1. orthorhombic Fe2VB2 [Cmmm]: DFT (r2SCAN) atomic volume 9 Å³ per atom
2. monoclinic PbAsF8 [C2/m]: r²SCAN+rVV10 atomic volume 15 Å³ per atom
3. cubic VCr3Li2O8 [P4332]: r²SCAN+U atomic volume 10 Å³ per atom
4. rhombohedral Ba2BC3N3 [R3m]: DFT (r2SCAN) atomic volume 19 Å³ per atom
5. orthorhombic Ga2Fe [Fddd]: DFT-PBE atomic volume 14 Å³ per atom
6. YbAgSb [P63mc]: DFT (r2SCAN) atomic volume 24 Å³ per atom; vs experiment: YbAgSb (Pnma): volume 24.57 Å³/atom (diffraction)
7. hexagonal ThNiSe [P63/mmc]: DFT (r2SCAN) atomic volume 19 Å³ per atom
8. PdPtS2 [Pmmm], no spin: DFT (r2SCAN) atomic volume 19 Å³ per atom
9. monoclinic MnCu2Te2 [C2/m]: r²SCAN+rVV10 atomic volume 23 Å³ per atom
10. trigonal lithium tetrafluoroborate [P31]: DFT (r2SCAN) atomic volume 15 Å³ per atom; vs experiment: LiBF4 (P3121): volume 12.67 Å³/atom (200 K, diffraction)
11. tetragonal Co2Fe6C [I4/mmm]: DFT (r2SCAN) atomic volume 11 Å³ per atom
12. cubic ZnBeCu2 [Fm-3m]: DFT (r2SCAN) atomic volume 11 Å³ per atom
13. orthorhombic triuranium octoxide [Cmmm]: r²SCAN+U atomic volume 15 Å³ per atom; vs experiment: U3O8 (C222): volume 15.08 Å³/atom (diffraction)
14. tetragonal MnCoTeO6 [P42nm]: r²SCAN+U atomic volume 10 Å³ per atom
15. TlMnFeSe3 [C2221]: DFT (r2SCAN) atomic volume 27 Å³ per atom
16. tetragonal BiRh2Hf2As [P-4m2]: DFT (r2SCAN) atomic volume 20 Å³ per atom
17. triclinic sodium manganese trifluoride [P1]: DFT (r2SCAN) atomic volume 13 Å³ per atom; vs experiment: NaMnF3 (Pnma): volume 12.76 Å³/atom (diffraction)
18. rhombohedral Ac3Fr2SbPo4 [R-3m]: r²SCAN+rVV10 atomic volume 47 Å³ per atom
19. orthorhombic Tc2LaLiO6 [Pmc21]: DFT-PBEsol atomic volume 11 Å³ per atom
20. orthorhombic Pt2NiFe2 [Imm2]: DFT (r2SCAN) atomic volume 13 Å³ per atom
21. hexagonal Al3BC3 [P63/mmc]: DFT-PBE atomic volume 12 Å³ per atom
22. tetragonal Bi5Hf2Lu5 [P4/mmm]: DFT (r2SCAN) atomic volume 28 Å³ per atom
23. MnSn2 [I4/mcm]: DFT (r2SCAN) atomic volume 21 Å³ per atom; vs experiment: volume 20.13 Å³/atom (diffraction)
24. tetragonal LiNa5O2Te [P4/mmm]: DFT-PBE atomic volume 22 Å³ per atom